DFT results

formula  symmetry  method  calculated bandgap [eV]  observed
Zr2GeN4  Pnma  r2SCAN  0.50  -
Cu5O4F  P1  HSE06  1.82  -
ruthenium vanadium oxide (RuVO5)  P2/c  r²SCAN+rVV10  0.27  -
C69N4  R3  r²SCAN+rVV10  0.49  -
lithium magnesium manganese nitride (Li4MgMnN4)  Pmmn  r²SCANh  0.86  -
LiGd4H3Br8  Pm  HSE06  1.04  -
rhombohedral dichromium trisulfide  -  r2SCAN  0.83  band gap 0.98 eV (powder, UV-Vis absorption)
Sr5Bi6NiO12Br6  Amm2  DD-RSH-CAM with spin-orbit coupling  4.59  -